formula & symmetry & case & functional & result & experiment \\
\hline
Mg2ZnS3 & P63/mcm & on the lattice of Mg2ZnSe3 & HSEsol & calculated minimum direct band gap 2.942 eV & - \\
rhombohedral ordered PbHf₀.₅Zr₀.₅O₃ & R3, #146 & - & GGA-PBEsol & calculated minimum direct band gap 3.413 eV & - \\
tetragonal Al₃P₂Sb & I4̄m2, #119 & +2% biaxial strain in the (001) plane & GGA-PBEsol & calculated minimum direct band gap 1.063 eV & - \\
MgAg2SiS4 & I-42m & on the lattice of MgAg2GeS4 & B3PW91 & calculated minimum direct band gap 2.975 eV & - \\
rhombohedral ordered In₀.₂₅Ga₀.₇₅N & R3m, #160 & +1.5% shear strain between [1-100] and [11-20] & GGA-PBEsol & calculated minimum direct band gap 0.516 eV & In0.25Ga0.75N (alloy, wurtzite, P63mc): band gap = 2.71 eV (film, spectroscopic ellipsometry) \\
Te2SeSO8 & Cm & +1% biaxial strain in the (010) plane & HSE & calculated minimum direct band gap 4.409 eV & - \\
rhombohedral KAlSbH & R3m, #160 & - & GGA-PBEsol & calculated minimum direct band gap 1.939 eV & - \\
cubic silver tetracyanoborate & P4̄3m, #215 & +2.25% uniaxial strain along [111] & GLLB-SC & calculated minimum direct band gap 7.442 eV & - \\
Mg2Cd2ZnTe5 & I-4m2 & - & TPSSh & calculated minimum direct band gap 2.089 eV & - \\
cubic SrHfF₆ & Fm3̄m, #225 & - & SCAN+rVV10 & calculated minimum direct band gap 7.888 eV & - \\
trigonal LiTlZrF₆ & P312, #149 & on the lattice of LiTlTiF6 & r²SCAN & calculated minimum direct band gap 5.762 eV & - \\
antiperovskite Na₃OI & - & - & OFR2 & calculated minimum direct band gap 2.401 eV & - \\
monoclinic Pt₂GeO₆ & C2/m, #12 & - & ωB97X & calculated minimum direct band gap 8.840 eV & - \\
chalcopyrite ZnSiAs2 & I-42d & at 3 GPa & GGA-PBEsol & calculated minimum direct band gap 0.950 eV & ZnSiAs2 (chalcopyrite, I-42d) at ambient pressure: smallest direct gap = 2.13 eV (300 K, A transition, pseudodirect material) \\
KMg4As3 & P4/mmm & on the lattice of KMg4Sb3 & M06-HF & calculated minimum direct band gap 5.312 eV & - \\
triclinic potassium tribromide & P1̄, #2 & - & B1WC & calculated minimum direct band gap 2.643 eV & - \\
rhombohedral CIN & R3m, #160 & - & HSE06+D3 & calculated minimum direct band gap 5.850 eV & - \\
triclinic PtO₂F₂ & P1̄, #2 & - & HSE & calculated minimum direct band gap 2.585 eV & - \\
In2Al3P5 & R3m & on the lattice of In2Al3As5 & r2SCANh+SOC & calculated minimum direct band gap 2.048 eV & - \\
LiTaOsGe & F-43m & on the lattice of LiTaOsSi & HSE & calculated minimum direct band gap 2.316 eV & - \\
BiAsTe2S & P2/m & - & HSE06+D3(BJ) & calculated minimum direct band gap 0.372 eV; harmonic average of the effective mass of holes over crystal directions 0.108 m_e & - \\
rhombohedral As₂SSe₂ & R3̄m, #166 & +3% biaxial strain in the (0001) plane, other dimensions held & B1WC & calculated minimum direct band gap 0.965 eV & - \\
orthorhombic bismuth orthoarsenate & Pbcn, #60 & - & HSE & calculated minimum direct band gap 4.329 eV & - \\
trigonal ordered AlAs₀.₂₅Sb₀.₇₅ & P3m1, #156 & +3% uniaxial strain along [0001] & PBE0 & calculated minimum direct band gap 1.548 eV & - \\